Calculated properties

Task: estimate the DFT (PBEsol) result for AuAl (Pnma).
Answer: density of states within about 0.2 eV of the Fermi level 0.236 states/eV per atom

Task: estimate the PET-OMat-S (machine-learned potential) result for Ni replacing Cu in Ti₂Ta₂Ru₃Cu (R3m, No. 160) (substitution level 1/4).
Answer: substitution energy -0.61 eV

Task: estimate the WC result for the (0001) surface of ZrZn3 (P63/mmc) (8.6 Å film).
Answer: density of states within about 0.2 eV of the Fermi level 0.550 states/eV per atom

Task: estimate the mBEEF result for a neutral In monovacancy (site 2 of 2) in ordered Zr₃In₀.₇₅Ga₀.₂₅ (P4/mmm, No. 123) (simulation box of 32 atoms).
Answer: density of states within about 0.4 eV of the Fermi level 0.975 states/eV per atom

Q: What does HSE06 hybrid DFT give for a neutral Zr-on-Ti antisite in ZrTi3N (Pm-3m) (40-atom cell)?
A: The density of states within about 0.4 eV of the Fermi level is 0.731 states/eV per atom.

Task: estimate the DFT-LDA result for a (001)-oriented Y₂Al₃Si₂ surface (C2/m, No. 12) (slab thickness = 12.9 Å).
Answer: density of states within about 0.2 eV of the Fermi level 0.429 states/eV per atom

Task: estimate the DFT (PBEsol) result for a neutral Rh monovacancy in YZnRhGe₂ (I4̄m2, No. 119) (25-atom cell, chemical potentials of the pure elements).
Answer: formation energy 1.46 eV

Q: What does HSE12s give for a (110)-oriented AgHS surface (Ama2, No. 40) (slab thickness = 8.6 Å)?
A: The calculated smallest direct gap is 3.026 eV.

Task: estimate the r2SCAN meta-GGA result for ordered Cd₀.₅Hg₀.₅O (C2/m, No. 12).
Answer: volume 16.6 Å³ per atom
As measured, it has a volume of 15.04 Å³/atom (diffraction).

Task: estimate the HSE06 hybrid DFT result for CsRbIn₂O₂ (Cm, No. 8).
Answer: shortest distance between two atoms 2.189 Å

Task: estimate the DFT-LDA result for In4Ga4S3Se5 (P3m1).
Answer: calculated gap between filled and empty levels 0.151 eV

Q: What does DFT (PBEsol) give for the (101) surface of YGa6 (P4/nbm) (4.6 Å film)?
A: The surface energy is 1.01 J/m².